{"formula": "LiF", "sg": "Fm-3m", "experimental value": "volume 8.17 Å³/atom (diffraction)", "xc": "DFT-PBEsol", "V/N [A^3/atom]": 8.0}
{"formula": "Ni3Sb", "sg": "No. 166", "experimental value": "Ni3Sb (Pmmn): volume 13.02 Å³/atom (diffraction)", "xc": "DFT-PBE", "V/N [A^3/atom]": 14.7}
{"formula": "In4S5Se", "sg": "No. 5", "xc": "DFT-r2SCAN", "V/N [A^3/atom]": 22.9}
{"formula": "fcc Ru", "experimental value": "Ru (P63/mmc): volume 13.55 Å³/atom (diffraction)", "xc": "DFT-r2SCAN", "V/N [A^3/atom]": 13.6}
{"formula": "TiS3", "sg": "No. 11", "experimental value": "volume 18.12 Å³/atom (293 K, diffraction)", "xc": "PBE+D3(BJ)", "V/N [A^3/atom]": 17.8}
{"formula": "CoIr2NiSi4", "sg": "No. 6", "case": "-0.5% biaxial strain in the (001) plane", "xc": "DFT-PBE", "V/N [A^3/atom]": 13.3}
{"formula": "Cu2ZnSnSe4", "sg": "I-42m", "case": "+1.6% biaxial strain in the (001) plane", "experimental value": "unstrained Cu2ZnSnSe4 (I-42m): volume 22.93 Å³/atom (diffraction)", "xc": "DFT-PBEsol", "V/N [A^3/atom]": 23.0}
{"formula": "BaFe2P2", "sg": "No. 139", "case": "-1% biaxial strain in the (100) plane", "experimental value": "unstrained BaFe2P2 (I4/mmm): volume 18.35 Å³/atom (diffraction)", "xc": "DFT-PBEsol", "V/N [A^3/atom]": 17.2}
{"formula": "PbSnOBr2", "sg": "No. 71", "xc": "SevenNet-0 (machine-learned potential)", "V/N [A^3/atom]": 27.5}
{"formula": "SbAlP2", "sg": "No. 115", "xc": "DFT-PBE", "V/N [A^3/atom]": 25.3}
{"formula": "KCo2Zn9", "sg": "No. 191", "case": "at 3 GPa", "xc": "DFT-PBEsol", "remark": "doubtful: the cell's symmetry or starting geometry may have kept it from a lower structure", "V/N [A^3/atom]": 16.1}
{"formula": "orthorhombic Ag3Sn", "case": "+4.5% biaxial strain in the (010) plane", "experimental value": "unstrained Ag3Sn (Pmmn): volume 18.49 Å³/atom (diffraction)", "xc": "DFT-PBE", "V/N [A^3/atom]": 20.3}
{"formula": "CaSeO4", "sg": "I41/a", "xc": "DFT-PBE", "V/N [A^3/atom]": 13.0}
{"formula": "rock salt LiCl", "case": "at 12 GPa", "experimental value": "LiCl (Fm-3m) at ambient pressure: volume 17.00 Å³/atom (diffraction)", "xc": "CHGNet 0.3.0+D3(BJ) (machine-learned potential)", "V/N [A^3/atom]": 13.1}
{"formula": "La2CoIn5Ga5", "sg": "No. 119", "case": "+1% biaxial strain in the (100) plane", "xc": "DFT-PBE", "V/N [A^3/atom]": 24.1}
{"formula": "Cr2MoCN2", "sg": "No. 38", "case": "at 6 GPa", "xc": "MACE-MPA-0 (machine-learned potential)", "V/N [A^3/atom]": 8.6}
{"formula": "YMnS3", "sg": "No. 221", "xc": "PET-OMat-S (machine-learned potential)", "V/N [A^3/atom]": 19.4}
{"formula": "SnCdS2", "sg": "No. 123", "case": "+3% uniaxial strain along [100]", "xc": "PET-OMAD-S (machine-learned potential)", "V/N [A^3/atom]": 21.7}
{"formula": "InB5N6", "sg": "No. 187", "xc": "PBE+D3(BJ)", "V/N [A^3/atom]": 11.2}
{"formula": "Pb2TiNbO6", "sg": "No. 123", "xc": "DFT-PBE", "V/N [A^3/atom]": 13.1}
{"formula": "Ni2PtCuAl2", "sg": "No. 115", "xc": "PET-OMat-S (machine-learned potential)", "V/N [A^3/atom]": 15.5}
{"formula": "TaPt3Se8", "sg": "No. 10", "xc": "PBE+D3(BJ)", "V/N [A^3/atom]": 21.0}
{"formula": "Ge4Si", "sg": "No. 119", "xc": "DFT-PBEsol", "V/N [A^3/atom]": 22.7}
{"formula": "Ge3Si", "sg": "C2/m", "xc": "Tersoff (force field)", "V/N [A^3/atom]": 21.9}